DFT results

Q: What does HISS give for an YAuO2(11-20) slab (R-3m, no. 166) (t_film = 12.4 Å)?
A: The computed direct gap Eg,dir is 3.826 eV.

Q: What does DFT-r2SCAN give for RbCdInCl6 (P312)?
A: The computed direct gap Eg,dir is 4.265 eV.

Task: estimate the rSCAN result for MgAgP (F-43m).
Answer: computed direct gap Eg,dir 0.426 eV

Q: What does GW (G0W0 from r²SCAN) give for Hf4ZrSe10 (C2/m, no. 12)?
A: The computed direct gap Eg,dir is 1.628 eV.

Q: What does DFT-HSE06 give for the (010) surface plane of YbBr2 (ytterbium(II) bromide) (Pnnm, no. 58) (t_film = 10.2 Å) (remark: 4f levels left out)?
A: The computed direct gap Eg,dir is 5.601 eV.

Q: What does WC give for a film with its surfaces parallel to the (110) planes of BaPdS2 (thickness: approx. 11 Å)?
A: The computed direct gap Eg,dir is 0.513 eV.

Q: What does HISS give for an In4GaAs5(100) slab (I-4, no. 82) (t_film = 9.5 Å)?
A: The computed direct gap Eg,dir is 1.502 eV.
When Ga0.2In0.8As (alloy, F-43m) is measured, the band gap is 0.51 eV (film, 300 K, direct; epitaxial single crystal on (100) GaAs, n = 1e17-1e18 cm-3, electroreflectance).

Task: estimate the DFT-HSE06 result for the (110) surface of K2Pt (Fm-3m) (10.6 Å film).
Answer: computed direct gap Eg,dir 2.043 eV

Task: estimate the DFT-r2SCAN result for a CsSnS3(110) slab (P-1, no. 2) (t_film = 14.4 Å).
Answer: computed direct gap Eg,dir 2.227 eV
Experiment gives bulk CsSnS3 (triclinic, P-1) a band gap of 2.44 eV.

Task: estimate the HSEsol result for the (001) surface plane of InAs (indium arsenide) (P42/mnm, no. 136) (t_film = 8.6 Å).
Answer: computed direct gap Eg,dir 1.288 eV
Measurements on bulk InAs (zincblende, F-43m) find a band gap of 0.36 eV (300 K, direct).

Q: What does DFT-PBEsol give for the (100) surface plane of ZnTe (zinc telluride) (P42/mnm, no. 136) (t_film = 14.8 Å)?
A: The computed direct gap Eg,dir is 1.610 eV.
Experiment gives bulk ZnTe (F-43m) a band gap of 2.2 eV (approximate).

Q: What does DFT-HSE06 give for the (110) surface of Pb6S5Te (P2/m) (7.3 Å film)?
A: The computed direct gap Eg,dir is 1.693 eV.

Task: estimate the r²SCAN+D3(BJ)-ATM result for the (100) surface of BaMgBiF (P4/nmm) (7.0 Å film).
Answer: computed direct gap Eg,dir 0.769 eV
When bulk BaMgBiF (LaOAgS-type (1111) tetragonal, P4/nmm) is measured, the band gap is 0.9 eV (powder, diffuse reflectance).

Task: estimate the DFT-HSE06 result for CdHg4Te5 (Imm2, no. 44).
Answer: computed direct gap Eg,dir 0.178 eV
Experimentally, Hg0.8Cd0.2Te (alloy, F-43m) has a band gap of 0.16 eV (298 K, optical absorption).

Q: What does HISS give for a Ga2Al2NP3(11-20) slab (R3m, no. 160) (t_film = 7.3 Å)?
A: The computed direct gap Eg,dir is 2.851 eV.

Q: What does MS1 give for the (001) surface of low-temperature orthorhombic NaCN (Pmmn) (4.9 Å film)?
A: The computed direct gap Eg,dir is 5.996 eV.